First-principles data

## ordered Ga0.4Al0.6N [R3m], (0001) in-plane biaxial strain of -2.4%
mBJ results
calculated VBM–CBM gap: 4.0 eV
experiment: Ga0.4Al0.6N (alloy, P63mc): band gap = 5.0 eV (film, 10 K, band-edge photoluminescence peak)

## Ba2Cu3AgO4 [C2/m], +2% strain applied along the [010] axis
DD-RSH-CAM+SOC results
calculated VBM–CBM gap: 3.6 eV

## LaLuO3 [P3m1], 12 GPa
r2SCAN results
calculated VBM–CBM gap: 4.6 eV
experiment: LaLuO3 (Pnma): optical gap = 5.6 eV (at an unstated temperature, on a single crystal)

## KHI2 [I4/mcm]
HSE06 results
calculated VBM–CBM gap: 4.8 eV

## CsCuSe [Cmcm], [100] axis strained by +2.4%, remaining dimensions unchanged
HSE06 results
calculated VBM–CBM gap: 2.7 eV

## CrB-type YSi [Cmcm], -1.6% strain applied along the [100] axis
r²SCAN+D3(BJ)-ATM results
calculated VBM–CBM gap: 0.0 eV
experiment: unstrained YSi (Cmcm): band gap = 0 eV (metallic, no gap)

## Mg2In2O5 [R3m], +1.5% uniaxial strain along [0001]
HSE06 results
calculated VBM–CBM gap: 2.9 eV

## TaZnSi2 [P4/mmm], lattice parameters set to TaZnAl2 values
r²SCAN+rVV10 results
calculated VBM–CBM gap: 0.0 eV

## CaMg2Te3 [Cmcm]
HSEsol results
calculated VBM–CBM gap: 2.1 eV

## HfZr4S3Se7 [P3m1], +3% strain applied along the [11-20] axis
rVV10 results
calculated VBM–CBM gap: 0.4 eV

## GaGeIO6 [P312], lattice parameters set to GaPbIO6 values
r²SCAN+rVV10 results
calculated VBM–CBM gap: 2.2 eV

## TaSi [I41md]
PBEsol results
calculated VBM–CBM gap: 0.0 eV